Mn$_2$IrAu (P4/mmm)
functional: DFT (PBEsol)
remark: not the ground state
mean density of states in a window of roughly ±0.2 eV centred on E$_F$: 1.114 states/eV per atom
average band velocity magnitude at E$_F$: 2.761 10⁵ m/s
spin polarisation in the vicinity of the Fermi level: 3.49 %
largest on-site spin moment: 3.108 Bohr magnetons

Mn$_2$Fe$_3$ (Fmmm), (0 1 0)-oriented surface, film thickness 7.8 Å
functional: DFT (PBEsol)
E$_{surf}$: 3.08 J m⁻²

Ga$_3$Al$_2$As$_4$Sb (R3m), (11$\bar{2}$0)-oriented surface, film thickness 6.1 Å
functional: PET-MAD-S 1.6 (machine-learned potential)
E$_{surf}$: 0.71 J m⁻²

T′-La$_2$CuO$_4$, (1 0 0)-oriented surface, film thickness 4.0 Å
functional: DFT (PBE)
vacuum work function: 4.44 eV

WSeS (P$\bar{3}$m1), 2D sheet, number of layers: 2
functional: DFT-LDA
electron affinity (EA): 4.53 eV

TiO (P$\bar{6}$2m), (10$\bar{1}$0)-oriented surface, film thickness 11.4 Å
functional: DFT-LDA
E$_{surf}$: 2.39 J m⁻²

AlSb
functional: DFT (PBE)
heat of formation: -0.17 eV per atom
experiment: formation enthalpy = -50.4 kJ/mol (298 K, tabulated standard enthalpy)

ordered Zr$_{0.5}$Ti$_{0.5}$S$_3$ (Pm), 2D sheet, number of layers: 2
functional: PBE+D3(BJ)
remark: doubtful
electron affinity (EA): 5.37 eV

Y$_2$Ru$_3$Co (R$\bar{3}$m), point defect V$_\text{Ru}^{×}$, 24-atom host supercell
functional: DFT (PBEsol)
spin polarisation in the vicinity of the Fermi level: -20.03 %

Ta3V2C5 (Immm)
functional: DFT (PBEsol)
a-axis length: 3.064 angstrom
cell parameter along the b axis: 4.344 angstrom
unit cell dimension c: 15.30 angstrom
volumetric mass density: 11.50 g/cc
mean distance to the closest neighbouring atom: 2.150 angstrom
smallest interatomic separation: 2.140 angstrom

Rb$_2$KF$_3$ (C2/c)
functional: DFT (PBE)
calculated band gap: 5.90 eV

In$_3$GaAlP$_2$As$_3$ (Cm)
functional: DFT-LDA
volume: 24.2 Å3/atom

In$_3$Ga$_2$P$_2$As$_3$ (R3m), (11$\bar{2}$0)-oriented surface, film thickness 4.1 Å
functional: hybrid DFT (HSE06)
calculated band gap: 2.34 eV

TiGe2SiO8 (Pmmn)
functional: SCAN
harmonic mean of the directional hole effective masses: 1.460 m₀

Li2CaSiO4 (I-42m), (100) surface, 12.6 Å film
functional: DFT (r2SCAN)
electron affinity (EA): 2.72 eV

Zn2PBr (P3m1), sheet, 4 layers
functional: hybrid DFT (HSE06)
remark: doubtful
electron affinity (EA): 3.66 eV